Computed values

ordered GeSe1.5S0.5 (I212121, No. 24) | r2SCAN+rVV10 | calculated density: 4.52 g/cm³ | E_hull (compound itself excluded from the hull): 20 meV/atom | cohesive energy: 3.51 eV atom⁻¹
Cd2Mg4Cu9Sb3O18 (C2/m, No. 12) | r2SCAN+rVV10 | average volume per atom: 12 A^3/atom
SnIn2O5 (C2/c, No. 15), (10-1) facet | r²SCAN (remark: may be polar) | surface formation energy: 1.7 J/m2
In2Cs2SiP4 (Ibam, No. 72) | r2SCAN+rVV10 | G-modulus: 20 GPa | modulus of elasticity in tension: 49 GPa
Hf4N5H2 (P-3m1, No. 164) | GGA-PBEsol | net magnetization: 0.0 μ_B/atom
Cr6Mn4Si2Te15 (P31m, No. 157) | r2SCAN+rVV10 | calculated density: 5.46 g/cm³ | E_hull (compound itself excluded from the hull): 98 meV/atom | cohesive energy: 3.45 eV atom⁻¹ | electronic DOS g(EF): 0.27 per eV per atom
AlTiIr2 (I4/mmm, No. 139) | OFR2 | average volume per atom: 14 A^3/atom
CrGa2S4 (I-4, No. 82) | HSE | theoretical minimum direct energy gap: 2.44 eV | theoretical energy gap including spin-orbit interaction: 2.39 eV
AlRu2Sc (Fm-3m, No. 225), (331) facet | r²SCAN | surface formation energy: 2.1 J/m2
Mo2PtN (P63/mmc), (21-30) surface | r²SCAN | surface formation energy: 2.3 J/m2
copper indium selenide (P-4m2, No. 115) | r2SCAN+rVV10 | G-modulus: 23 GPa | modulus of elasticity in tension: 61 GPa [expt.: CuInSe2 (I-42d): shear modulus = 21.81 GPa (polycrystal, 295 K, from pulse-echo speeds of sound); CuInSe2 (chalcopyrite, I-42d): Young's modulus = 68.8 GPa (ultrasound)]
NiCuO2 (C2/m, No. 12) | r2SCAN+U | net magnetization: 0.0 μ_B/atom
Th2HfO6 (Immm) | HSE | theoretical band gap: 5.6 eV
Hf3Co4Sb3 (P3m1) | r²SCAN | calculated density: 11.07 g/cm³ | E_hull (compound itself excluded from the hull): 149 meV/atom | cohesive energy: 5.04 eV atom⁻¹ | electronic DOS g(EF): 0.16 per eV per atom
ordered Cd0.25Zn0.75O (P21, No. 4), (001) facet | r²SCAN | surface formation energy: 1.1 J/m2
Sc39SrO5N35 (P4/m, No. 83) | r²SCAN | theoretical band gap: 0.0 eV
Co4Te3O12 (P-1, No. 2) | r2SCAN+U+rVV10 | calculated density: 5.73 g/cm³ | E_hull (compound itself excluded from the hull): 125 meV/atom
Ca4H8N2 (Cm, No. 8) | r²SCAN | enthalpy of formation: -0.7 eV atom⁻¹
WTa11TiSi3B14 (Pmmn, No. 59) | r²SCAN | E_hull (compound itself excluded from the hull): 14 meV/atom | cohesive energy: 7.49 eV atom⁻¹ | electronic DOS g(EF): 0.20 per eV per atom
ordered Sn0.1Ge0.9 (P2/c, No. 13) | HSE | theoretical band gap: 0.5 eV [expt.: Sn0.1Ge0.9 (alloy, Fd-3m): smallest direct gap = 0.53 eV (film, 59 nm, 82 K, photovoltage spectroscopy)]
RhVO4 (I41md) | r²SCAN | calculated density: 5.96 g/cm³ | E_hull (compound itself excluded from the hull): 24 meV/atom | cohesive energy: 5.41 eV atom⁻¹
Sr5Ta6O20 (P21) | r2SCAN+rVV10 | G-modulus: 81 GPa | modulus of elasticity in tension: 200 GPa
BeCd3Te4 (Pmn21, No. 31), (210) facet | r2SCAN+rVV10 | IP: 5.5 eV
AlInCdGeN4 (Pc, No. 7) | r2SCAN+rVV10 | calculated density: 6.20 g/cm³ | E_hull (compound itself excluded from the hull): -1 meV/atom | cohesive energy: 4.41 eV atom⁻¹
orthorhombic cobalt ditelluride, (110) facet | r²SCAN | surface formation energy: 0.6 J/m2
GaSr3Te4 (R-3m, No. 166) | HSE | theoretical minimum direct energy gap: 2.22 eV | theoretical energy gap including spin-orbit interaction: 1.70 eV
Sr2Hf7C7O2 (I4/mmm) | r²SCAN | enthalpy of formation: -1.4 eV atom⁻¹
AlBeHgCuTe4 (I-4, No. 82) | HSE | theoretical band gap: 1.7 eV
IrLiAsP (P63mc, No. 186) | r²SCAN | average volume per atom: 15 A^3/atom
ordered Rb0.5Li0.5ScO2 (P63/mmc, No. 194) | r2SCAN+rVV10 | net magnetization: 0.0 μ_B/atom
HfErN2 (P63/mmc, No. 194) | r²SCAN | average volume per atom: 13 A^3/atom
VFeLiO4 (Pnma, No. 62) | r2SCAN+U | net magnetization: 0.0 μ_B/atom